We ran SevenNet-0 (machine-learned potential) on RhPd (P4/mmm) and found that its volume per atom is 14.8 Å^3/atom. We ran GGA-PBEsol on a (11-20) slab of InGaS$_3$ (R3c, #161) (6.4 Å thick film) and found that its E$_{vac}$ − E$_{CBM}$ is 5.07 eV. We ran DFT-LDA on CdZn5S3Te3 (P3m1) and found that its unit cell dimension a is 4.033 Å and its c-axis lattice parameter is 20.09 Å. When a neutral Bi-on-V antisite in tetragonal scheelite BiVO4 (I41/a) (24-atom cell) is calculated with GGA-PBEsol, the mean radial displacement of the defect's first coordination shell (positive outward) is 0.269 Å and the maximum host-atom displacement is 0.313 Å. We ran MS2 on a (11-20)-oriented film of titanium(II) oxide (thickness of about 8 Å, with substitution of the outermost Ti by Sn) and found that its N(E) within ~0.2 eV of E$_F$ is 0.473 states/eV per atom. When copper chromium disulfide (R3m, #160) is calculated with LAK, the calculated largest E$_g$ near the Fermi energy is 0.658 eV and the calculated gap between the highest occupied and lowest unoccupied levels is 0.658 eV. Experiment gives CuCrS2 (R3m) a band gap of 0.83 eV (nanostructure, UV-vis-NIR absorption). We ran PET-MAD-S 1.6+D3(BJ) (machine-learned potential) on a substitutional Zn impurity at the Ga site ($\mathrm{Zn_{Ga}}$) (site 3 of 4) in ordered In$_{0.5}$Ga$_{0.5}$Se (Pm, #6) (1 out of 8) and found that its substitution energy is 0.23 eV. When MgZn$_2$O$_3$ (Cm, #8) is calculated with HSE06@PBE, the calculated largest E$_g$ near the Fermi energy is 3.254 eV and the calculated gap between the highest occupied and lowest unoccupied levels is 3.254 eV. Experimentally, MgZn2O3 (alloy, P63mc) has a band gap of 3.99 eV (film, optical transmission). We ran PBEsol+D3 on a neutral vacant Ga site ($\mathrm{Va_{Ga}}$) (site 2 of 3) in ordered Ga$_{0.6}$Al$_{0.4}$As (R3m, #160) (40-atom supercell, referenced to the pure elements) (remark: doubtful: it includes the strain energy of another functional's geometry) and found that its energy of formation is 3.57 eV. When the (110) surface of Heusler TiFe2Sn (Fm-3m) (6.3 Å film) is calculated with GGA-PBE (remark: doubtful), the vacuum work function is 4.37 eV. We ran WC+SOC on Mg$_2$ZnPd (Fm-3m, #225) and found that its N(E) within ~0.2 eV of E$_F$ is 0.307 states/eV per atom and its ⟨v$_F$⟩ is 10.98 10⁵ m/s. We ran GGA-PBE on a (10-11) slab of carbon (R-3, #148) (H-terminated 4.0 Å slab) and found that its calculated E$_g$ is 4.18 eV. As measured, bulk C (diamond, Fd-3m) has a band gap of 5.4 eV (300 K). We ran PBE+D3(BJ) on a nanosheet of HfSnS$_4$ (C2/m, #12) (1 monolayer) and found that its cleavage energy is 0.34 J/m2. When a substitutional Ge impurity at the N site ($\mathrm{Ge_{N}}$) (next to 3 Ga and 1 In) in InGa$_3$Al$_2$N$_6$ (P3m1, #156) (1 out of 18) is calculated with PBE+D3(BJ) (remark: doubtful), the M$_{tot}$ per cell is 0.115 μB and the highest spin magnetic moment among all atomic sites is 0.054 μB. We ran SevenNet-l3i5 (machine-learned potential) on a neutral Na vacancy (3-fold site) in Na6PBi (P-6m2) (24-atom cell, from the pure elements) and found that its energy of formation is 0.71 eV. When the (010) surface of HfTa3 (Cmmm) (11.8 Å film) is calculated with GGA-PBEsol, the vacuum work function is 4.39 eV. We ran DFT-LDA on a nanosheet of molybdic oxide and found that its VBM depth below vacuum is 8.73 eV. When In4Ga4As4BiSb3 (R3m) is calculated with GGA-PBEsol, the bulk modulus is 52 GPa. We ran GGA-PBEsol on a (100)-oriented film of W$_2$Ga$_5$ (thickness of about 14 Å, with substitution of the outermost Ga by Ge) and found that its vacuum work function is 4.57 eV. When CdBiS$_2$Cl (Pnma, #62) is calculated with HSE06@PBE, the calculated E$_g$ is 2.89 eV. When neutral Sc on the Y site ($\mathrm{Sc_{Y}}$) in YSc$_2$InN$_4$ (P2/m, #10) (32-atom supercell, referenced to the pure elements) is calculated with GGA-PBEsol, the energy of formation is -0.36 eV. We ran GGA-PBE on alpha-zirconium (P6$_3$/mmc, #194) and found that its N(E) within ~0.2 eV of E$_F$ is 1.027 states/eV per atom and its ⟨v$_F$⟩ is 2.872 10⁵ m/s. When CaZn$_2$P$_2$ (P-3m1, #164) is calculated with PET-OMAD-S (machine-learned potential), the volume per atom is 18.5 Å^3/atom. Experiment gives CaZn2P2 (P-3m1) a volume of 19.31 Å³/atom (diffraction). When Nb$_4$SiGe$_2$Sn$_3$ (Imm2, #44) is calculated with RPBE, the formation energy is 0.10 eV per atom. When a (010) slab of GaAl$_2$PAs$_2$ (Imm2, #44) (18.0 Å thick film) is calculated with GGA-PBE, the surface energy per unit area is 0.74 J/m2. When a neutral vacant Te site ($\mathrm{Va_{Te}}$) in wurtzite cadmium(II) telluride (P6$_3$mc, #186) (in the tellurium-rich limit, using a cell of 36 atoms) is calculated with GGA-PBEsol, the energy of formation is 2.62 eV. We ran GGA-PBE on a (110) slab of TiNbSi$_4$ (F222, #22) (6.2 Å thick film) and found that its surface energy per unit area is 2.38 J/m2. We ran GGA-PBE on a neutral Al vacancy in MgAl2O4 spinel (Fd-3m) (28-atom cell) and found that its calculated largest E$_g$ near the Fermi energy is 4.223 eV and its calculated gap between the highest occupied and lowest unoccupied levels is 0.000 eV. We ran GGA-PBEsol on the (11-20) surface of InGaN2 (R3m) (5.0 Å film) and found that its surface energy per unit area is 1.55 J/m2. We ran rSCAN on a (11-20) slab of SnGe$_2$Se$_3$ (P3m1, #156) (8.0 Å thick film) and found that its E$_{vac}$ − E$_{CBM}$ is 4.07 eV. When a substitutional I impurity at the Te site ($\mathrm{I_{Te}}$) (next to 1 Hf and 2 Zr) in a sheet of HfZrNbTe$_6$ (1 out of 18) is calculated with GGA-PBEsol, the unit cell dimension a is 3.790 Å, the cell length b is 19.67 Å, the geometric thickness (center to center of the outermost atoms) is 3.711 Å, the average distance from the dopant site to its 3 nearest neighbors is 2.950 Å and the ΔA$_{atom}$/A$_{atom}$ is 0.309 %. When copper gallium ditelluride (R3m, #160) is calculated with GGA-PBEsol, the unit cell dimension a is 4.250 Å and the c-axis lattice parameter is 20.64 Å.